Calculated properties

WMo2N3 [C2/m, No. 12], +4.5% shear deformation between [001] and [010]; DFT (PBE); mean distance to the nearest neighbour 2.147 Å; shortest distance from W to its first shell of neighbours 2.141 Å; longest distance from W to its first shell of neighbours 2.215 Å
antifluorite magnesium methanide; HSE06 hybrid DFT; calculated smallest direct gap 2.316 eV
La4CuAlO8 [C2/m, No. 12]; DFT (PBEsol); formation energy -3.03 eV/atom
ordered MoSSe0.5Te0.5 [P3m1, No. 156], (0001)-plane biaxial strain: +0.5%; DFT-LDA; volume 19.6 Å³/atom
ordered Sc0.5Ga0.5N [P3m1, No. 156]; DFT (PBEsol); hole mass (harmonic mean over directions) 2.552 m_e
W3Pt [Pm-3m, No. 221]; SevenNet-l3i5 (machine-learned potential); bulk modulus 303 GPa
ordered Sn0.75Ge0.25O [P21, No. 4], (010)-plane biaxial strain: -3%; r2SCAN meta-GGA; electron effective mass 0.33 m_e
B3N2As [P3m1, No. 156]; GFN1-xTB (tight binding); volume 8.4 Å³/atom
Ge3Si7 [R3m], at 3 GPa; DFT (PBE); volume 20.7 Å³/atom
TaW2Mo2 [C2/m, No. 12], +1.6% (001) biaxial strain, out-of-plane dimension fixed; r2SCAN meta-GGA; density of states within about 0.2 eV of the Fermi level 0.416 states/eV per atom; energy relative to the unstrained cell 15.16 meV/atom; mean in-plane stress, positive in tension 9.277 GPa
MgBe2As2 [P-3m1, No. 164]; HSE06@PBE; calculated band gap 0.98 eV
L21 Cu2CoSn; DFT-LDA (remark: not the ground state); calculated band gap 0.00 eV
Y2TiAlO6 [P4/mmm, No. 123]; r2SCAN meta-GGA; formation energy -3.40 eV/atom
magnesium dioxide [R-3m, No. 166]; DFT (PBE); calculated smallest direct gap 2.404 eV [measured: MgO2 (Pa-3): optical gap 4.41 eV (nanostructure, UV-Vis absorption)]
SrAl2ZrO6 [I-42m], on the lattice of BaAl2ZrO6; DFT (PBEsol); electron effective mass 1.40 m_e
Pb2HfGeN4 [Cm, No. 8]; DFT (PBE); lattice constant a 9.763 Å; lattice constant b 6.002 Å; lattice constant c 5.463 Å; density 8.920 g/cm³; mean distance to the nearest neighbour 2.026 Å; β of the conventional cell 122.9 °
HfGeSi [P2], at 8 GPa; r2SCAN meta-GGA (remark: doubtful); density of states within about 0.4 eV of the Fermi level 0.280 states/eV per atom
palladium diselenide [Pbca, No. 61]; SCAN; density of states within about 0.4 eV of the Fermi level 0.557 states/eV per atom
C15 TiCo2, -1.5% [001] uniaxial strain; EAM (force field); energy relative to the unstrained cell 1.386 meV/atom; uniaxial stress, positive in tension -2.187 GPa
Na4Cr5O12 [P-3]; PBE+U; volume 10.9 Å³/atom
Hg2CrOF5 [P31, No. 144]; r2SCAN meta-GGA; magnetic moment 0.33 μB/atom
La2ScTiO6 [I4/m, No. 87]; MACE-MPA-0 (machine-learned potential); formation energy -3.50 eV/atom
Bi2Te2Se, 2D sheet, biaxial in-plane strain ε = +2.4%; DFT (PBE); electron affinity 4.95 eV
TaO2H [P4/mmm, No. 123]; HSE06@PBE; calculated smallest direct gap 2.788 eV